DFT results

With HSE06 hybrid DFT, we obtain for kyawthuite (BiSbO4) (space group C2/c) a volume of 13.2 Å³/atom. Experimentally, it has a volume of 12.86 Å³/atom (293 K, diffraction).